We ran r2SCAN on ordered MnSe0.75Te0.25 [Pmm2] and found that its calculated bandgap energy is 0.76 eV.

We ran PBEsol on polar orthorhombic ZrO2 (under biaxial strain of -1% in the (100) plane) and found that its calculated bandgap energy is 3.85 eV. In the lab, unstrained ZrO2 (P21/c) shows a band gap of 5.5 eV.

When rock-salt CsCl [Fm-3m] is calculated with HSEsol, the calculated bandgap energy is 6.18 eV. As measured, CsCl (Pm-3m) has a band gap of 8.3 eV.

When β-Si3N4 [P63/m] (under biaxial strain of +1.5% in the (11-20) plane) is calculated with PBE0@PBE, the calculated bandgap energy is 6.18 eV. Experimentally, unstrained Si3N4 (amorphous) has a band gap of 5.0 eV (approximate value).

When GeZnO2 [Pmc21] is calculated with PBEsol, the calculated bandgap energy is 2.09 eV.

We ran HSE06@PBE on ordered GeS0.5Te0.5 [Cm] and found that its calculated bandgap energy is 0.80 eV.

When Mg2Pb3S4Se [Imm2] is calculated with BLYP+D3(BJ), the calculated bandgap energy is 0.99 eV.

We ran PBE on BaSnPCl [R3m] and found that its calculated bandgap energy is 1.14 eV.

We ran PBEsol on In2Ga2AlAs5 [Imm2] (ordered Imm2 structure with 40% unlike-atom pairs) and found that its calculated bandgap energy is 0.19 eV.

We ran PBE on ordered PdGe0.25Si0.75 [Pm] (constrained to the Ni4GeSi3 lattice) and found that its calculated bandgap energy is 0.00 eV.

We ran GW (G0W0 from PBE) on B1 SrO and found that its calculated bandgap energy is 4.94 eV. In experiments on it, the band gap is 5.7 eV.

We ran PW91+U on Zr2TiO6 [P-3m1] and found that its calculated bandgap energy is 2.40 eV.

When MgCdSSe [R3m] (+2.4% uniaxial strain along [0001]) is calculated with revPBE, the calculated bandgap energy is 1.79 eV.

When CaMn2P2 [P-3m1] (constrained to the SrMn2P2 lattice) is calculated with WC, the calculated bandgap energy is 0.00 eV.

We ran PBE on AuGaS2 [C2/m] and found that its calculated bandgap energy is 0.00 eV.

When NaF [F-43m] is calculated with r2SCAN+rVV10, the calculated bandgap energy is 6.23 eV. In the lab, NaF (phase not stated) shows a band gap of 11.5 eV (approximate, exciton absorption not clearly separated, optical absorption).